First-principles data

MACE-MPA-0 (machine-learned potential) gives Sr4PbTe5 (I4/m) (remark: without LO-TO splitting) an ω_max(Γ) of 117 cm^-1.
SOGGA predicts that TiRuGe (P-62m) has an E_f of -0.69 eV/atom.
HSE06+D3 gives Se5S3 (P1) (pressurized to 2 GPa) a longest center-to-vertex distance in the S coordination polyhedron of 2.269 Å and a volume change of -16.25 %.
r2SCAN meta-GGA predicts that Hf4IrAu (P4/mmm) has a mean atomic volume of 19.5 Å³ per atom.
HSE06 hybrid DFT predicts that ordered Sn0.4Si0.1Ge0.5 (Imm2) ((010) plane strained biaxially by -1%) has an energy difference ΔE with respect to the unstrained lattice of 2.314 meV per atom and an average in-plane stress (tensile positive) of -1.373 GPa.
PET-OMAD-S+D3(BJ) (machine-learned potential) gives AlSCl (P3m1) (+1.5% uniaxial strain along [1-100]) a lowest optical phonon frequency at Γ (imaginary shown as negative) of 66.43 cm^-1.
HISS+SOC predicts that InGa2B2As5 (Imm2) has a theoretical band gap E_g of 1.23 eV.
DFT (PBEsol) gives ilmenite-type ZnSiO3 (remark: doubtful) a κ_ph ∥ c at room temperature of 7.881 W/mK.
PET-OMAD-S (machine-learned potential) gives LaAuGa2 (R-3m) a G_VRH of 28.08 GPa, a Young's modulus E in the Hill approximation of 75.08 GPa, a C11 of 144.4 GPa, a C12 of 61.52 GPa, a C13 of 61.55 GPa and a C33 of 75.68 GPa.
HSE06 hybrid DFT gives Ga5AlP2Sb4 (P3m1) a bulk modulus K of 61 GPa.
LAK gives Pd3In2 (I4/mmm) (remark: doubtful: it includes the strain energy of another functional's geometry) an E_f of -0.46 eV/atom.
DFT (PBEsol) gives CeHg (Pm-3m) a mean atomic volume of 26.3 Å³ per atom. In the lab, it shows a volume of 27.61 Å³/atom (diffraction).
AM05 predicts that YZrCu2 (Fm-3m) (remark: doubtful) has a net magnetic moment μ of 0.00 μB per atom.
DD-RSH-CAM predicts that Ba2LaSbO6 (C2/m) (same cell size and shape as Ba2LaBiO6) has a theoretical band gap E_g of 6.64 eV.
HSE06 hybrid DFT gives AgCu2Zn4 (I4/mmm) (same cell size and shape as MgCu2Zn4) a theoretical band gap E_g of 0.00 eV.
DFT-LDA predicts that NiY2SiO6 (R-3) has a max. atomic spin moment m_s of 1.546 μB.
DFT (PBEsol) predicts that Ba2P (I4_1/amd) (remark: without LO-TO splitting) has an ω_max(Γ) of 199 cm^-1.
r2SCAN meta-GGA predicts that BeCN2 (I-4m2) (-2% [001] uniaxial strain) has a lowest optical phonon frequency at Γ (imaginary shown as negative) of 371.9 cm^-1.
r2SCAN meta-GGA gives LuMo5 (P4/mmm) (+1% [100] uniaxial strain) a cell length c of 10.04 Å, a ρ_calc of 10.63 g/cm³, a mean distance to the closest neighbouring atom of 2.751 Å, a shortest Mo–X distance (X in the first shell) of 2.688 Å, a longest center-to-vertex distance in the Mo coordination polyhedron of 3.212 Å and an average strain perpendicular to the loading direction of -0.260 %.
HSE06+BSE gives RbMgN3O6 (R3) (on the lattice of CsMgN3O6) a binding energy of the lowest Q = 0 exciton of 3.953 eV and an excitation energy of the lowest-lying bright excitonic state of 3.317 eV.
DFT (PBEsol) gives scheelite-type BaMoO4 a C33 of 84.15 GPa, a C44 of 27.81 GPa, a Poisson's ratio (Hill) of 0.325, a polycrystalline longitudinal elastic wave velocity v_l of 4.392 km s⁻¹, a S-wave velocity of the polycrystalline material of 2.237 km s⁻¹ and a Debye characteristic temperature from elastic data of 294.1 K. When BaMoO4 (I41/a) is measured, the Debye temperature is 295 K (calorimetric, relaxation calorimetry at very low temperatures).
DFT (PBEsol) gives AgCuMgSiTe4 (I-4) (same cell size and shape as AgCuCdSiTe4) a lowest optical phonon frequency at Γ (imaginary shown as negative) of 36.00 cm^-1.
DFT-LDA predicts that monoclinic Nb6C5 (remark: doubtful: it includes the strain energy of another functional's geometry) has an E_f of -0.71 eV/atom.
DFT-LDA gives InAl3As4 (Pmm2) a mean atomic volume of 23.5 Å³ per atom.